ZrSe₂ (space group I4₁/amd) was studied in r²SCAN+D3(BJ), where its Hill shear modulus equals 33.66 GPa, its Young's modulus (Voigt–Reuss–Hill average) equals 82.65 GPa, its total-energy difference E − E_P21/c equals 60.92 meV per atom, its νH equals 0.228 and its polycrystalline longitudinal elastic wave velocity vl equals 4.262 km/s.
Within DFT (PBEsol), a sheet of Sn₃S₂Se₄ (-0.8% biaxial strain in its plane) (remark: doubtful) is found to have an EA of 5.10 eV.
Ba₂La₂MnO₆ (space group I4/mmm) (-1.5% uniaxial strain along [110]) was studied in PW91, where its largest on-site spin moment equals 3.588 Bohr magnetons.
α-GaN was studied in DFT (PBEsol), where its elastic stiffness coefficient c33 equals 383.3 GPa, its elastic stiffness coefficient c44 equals 92.19 GPa, its νH equals 0.259, its empirically estimated Vickers hardness equals 16.34 GPa, its polycrystalline longitudinal elastic wave velocity vl equals 7.374 km/s and its transverse elastic wave velocity in the polycrystal equals 4.205 km/s. Measurements on GaN (P63mc) find a C33 of 398 GPa (single crystal, 300 K), a C44 of 105 GPa (298 K), a Poisson's ratio of 0.183 (298 K), a microindentation hardness of 10.2 GPa (wurtzite), a longitudinal speed of sound of 8 km/s (wurtzite) and a transverse speed of sound of 4.444 km/s (single crystal, average of measured single-crystal elastic constants).
FeLi₃ (space group Pm-3m) was studied in DFT (PBE), where its formation energy equals 0.41 eV per atom.
Within DFT (PBE), Pb₂Al (space group I4/mmm) is found to have a density of 8.836 g/cm3, a nearest-neighbor distance averaged over all atoms of 3.144 angstrom, a unit cell dimension a of 3.613 angstrom, a lattice constant c of 12.71 angstrom and an average nearest-neighbor distance at the 12-coordinate Pb site of 3.485 angstrom.
Within DFT (PBEsol), RhCo₃ (space group P-6m2) (+3.6% uniaxial strain along [0001], other dimensions held) is found to have a nearest-neighbor distance averaged over all atoms of 2.498 angstrom, a shortest bond length from Co to its first coordination sphere of 2.480 angstrom and a maximum first-shell bond length around cobalt of 2.617 angstrom.
In4Ga3AlN8 (space group P3m1) was studied in DFT (r2SCAN), where its unit cell dimension a equals 3.353 angstrom, its lattice constant c equals 21.96 angstrom, its density equals 6.269 g/cm3, its nearest-neighbor distance averaged over all atoms equals 2.012 angstrom, its shortest bond length from Ga to its first coordination sphere equals 1.930 angstrom and its maximum first-shell bond length around gallium equals 2.028 angstrom.